At the r2SCAN+D3(BJ) level, Hf3NbS8 (space group P2/m) (+3% uniaxial strain along [010]) shows a lattice parameter a of 6.136 Å, a b lattice parameter of 3.656 Å, a cell length c of 11.65 Å, a density of 5.620 g/cm^3, a mean nearest-neighbor separation of 2.510 Å and a d_min(Hf–first shell) of 2.515 Å.
According to PBE, Cu2InAlO4 (space group P-3m1) (on the lattice of Cu2GaAlO4) (remark: without LO-TO splitting) has a highest-frequency Γ mode without LO–TO splitting of 827 cm⁻¹.
At the PBEsol level, WTa (space group R-3m) (remark: doubtful: it includes the strain energy of another functional's geometry) shows an energy relative to the Cmmm ordering of -8.049 meV/atom.
At the rSCAN level, ordered Mg0.5Cd0.5SnO3 (space group R3) shows a mh* (harmonic average over directions) of 2.156 m₀.
According to LDA, SnGe3S2Se2 (space group Pm) (remark: doubtful: it includes the strain energy of another functional's geometry) has a ΔHf of -0.31 eV/atom.
According to PBE, LuFe2O4 (space group C2/m) (+1% biaxial strain in the (001) plane) (remark: doubtful: the gap is so narrow that the bands may be crossed or inverted) has a calculated E_gap of 0.05 eV. In experiments on unstrained LuFe2O4 (R-3m), the band gap is 0.5 eV (optical spectroscopy).
At the PBE level, ordered Al0.25Ga0.75Sb (space group P-43m) (+2.4% uniaxial strain along [111]) shows an E_strained − E_unstrained of 4.195 meV/atom and a tension-positive uniaxial stress of 1.947 GPa.
At the PBE level, PbNi6La12 (space group Im-3) shows a ΔHf of -0.32 eV/atom.
At the PBE level, Ru3Co (space group P-6m2) (remark: doubtful) shows a calculated E_gap of 0.00 eV.
According to PBEsol, ordered Ge0.5Si0.5O2 (space group P2_1) (+2% biaxial strain in the (001) plane) has a mh* (harmonic average over directions) of 2.480 m₀.
According to MACE-MPA-0 (machine-learned potential), LaAlTa2O8 (space group P2) (remark: without LO-TO splitting) has a highest-frequency Γ mode without LO–TO splitting of 810 cm⁻¹.
At the PBEsol level, ordered AlP0.75As0.25 (space group Cm) shows a ΔHf of -0.54 eV/atom.
At the revPBE level, VTiO4 (space group C2/c) (remark: doubtful: it includes the strain energy of another functional's geometry) shows an energy relative to the Pmn21 ordering of 2.869 meV/atom.
According to PBE, ZnTlY3P4 (space group P-43m) has a ΔHf of -0.83 eV/atom.
At the PBE level, natisite-type TiLi2SiO5 (+1.5% biaxial strain in the (001) plane) shows a conduction-band effective mass of 2.24 m₀.
According to GLLB-SC, a 2D sheet of Ge2PBr has a calculated E_gap of 1.82 eV.